Calculated properties

Crystal & Symmetry & System & Functional & Remark & Cell volume per atom [A^3/atom] & expt. \\
\hline
trigonal CdZnSeTe & P3m1 & - & DFT-LDA & - & 27 & - \\
orthorhombic Ta2S5 & Pbam & at 3 GPa & DFT-LDA & - & 22 & - \\
orthorhombic W3MoS8 & Pmm2 & -3.6% biaxial strain in the (010) plane & GFN1-xTB (tight binding) & - & 16 & - \\
trigonal Cu3S2Se & P3m1 & at 3 GPa & DFT (PBEsol) & - & 17 & - \\
orthorhombic Si3CGe2 & Imm2 & +4.5% biaxial strain in the (001) plane & SevenNet-l3i5 (machine-learned potential) & doubtful: it relaxed to a cell whose proportions differ from the given one's by over 8% & 18 & - \\
MoSi2-type Au2Al & - & - & MACE-MPA-0 (machine-learned potential) & - & 17 & - \\
triclinic Li2NiW2O8 & P-1 & -0.5% biaxial strain in the (010) plane & MACE-MPA-0 (machine-learned potential) & - & 11 & unstrained Li2NiW2O8 (P-1): volume 10.34 Å³/atom (diffraction) \\
tetragonal Cd3Hg2Se5 & I-4m2 & - & DFT-LDA & - & 28 & - \\
tetragonal Nb2Se5 & I4/mmm & - & DFT (PBE) & - & 41 & - \\
tetragonal NaSr2LaTi4O12 & P-42m & +1.6% biaxial strain in the (001) plane & revPBE+U & - & 13 & - \\
monoclinic Mo4Se7Te & Pm & +1.5% biaxial strain in the (001) plane & GFN1-xTB (tight binding) & doubtful: it relaxed to a cell whose proportions differ from the given one's by over 8% & 21 & - \\
trigonal CSi3 & P3m1 & - & DFT-LDA & - & 14 & - \\
CuNbO3 & R-3 & - & SevenNet-0 (machine-learned potential) & - & 13 & CuNbO3 (C2/m): volume 13.54 Å³/atom (diffraction) \\
K2TaNbO6 & P4/mmm & +2% biaxial strain in the (001) plane & PET-OMat-S (machine-learned potential) & - & 14 & - \\
orthorhombic SiGe & Pmma & - & rSCAN & - & 21 & - \\
wurtzite gallium arsenide & - & - & PBEsol+D3(BJ) & - & 23 & GaAs (F-43m): volume 22.59 Å³/atom (diffraction) \\
tetragonal RuIrGeSi & P4mm & - & DFT (r2SCAN) & - & 13 & - \\
monoclinic titanium trisulfide & P21/m & +1.5% biaxial strain in the (001) plane & PBE+D3(BJ) & - & 18 & unstrained TiS3 (P21/m): volume 18.12 Å³/atom (293 K, diffraction) \\
tetragonal Zn2SSe & P-4m2 & +0.75% biaxial strain in the (001) plane & DFT (r2SCAN) & - & 21 & - \\
trigonal Cd4Mg2SeS5 & P3m1 & - & DFT-LDA & - & 24 & - \\
Al4P3Sb & R3m & - & DFT (PBEsol) & - & 22 & - \\
α-CsCl & Pm-3m & -0.75% biaxial strain in the (111) plane & DFT (PBE) & - & 37 & unstrained CsCl (Pm-3m): volume 34.84 Å³/atom (diffraction) \\
rhombohedral Ti8C5 & R-3m & +1% biaxial strain in the (0001) plane & GFN1-xTB (tight binding) & - & 12 & - \\
monoclinic PtCuAl2 & P2/m & +3% biaxial strain in the (001) plane & EAM (force field) & doubtful: it relaxed to a cell whose proportions differ from the given one's by over 8% & 15 & - \\
tetragonal Cu2HgSnS4 & I-42m & - & DFT (PBEsol) & - & 21 & - \\
monoclinic In3Al2BN6 & Cm & - & SevenNet-0 (machine-learned potential) & - & 12 & - \\
tetragonal FeCo2Ni & I4/mmm & - & DFT (PBE) & - & 11 & - \\
monoclinic hafnium oxide & P21/c & -1.5% biaxial strain in the (100) plane & DFT (PBEsol) & - & 11 & unstrained HfO2 (P21/c): volume 11.53 Å³/atom (diffraction) \\
monoclinic CoAl5 & P2/m & +2% biaxial strain in the (001) plane & DFT (PBE) & - & 15 & - \\
rhombohedral AlBAsSb & R3m & - & rev-vdW-DF2 & - & 20 & - \\
monoclinic IrCoGe2 & P21 & - & DFT (PBE) & - & 14 & - \\
InAlP2 & P-4m2 & -0.5% uniaxial strain along [110] & GFN1-xTB (tight binding) & - & 24 & - \\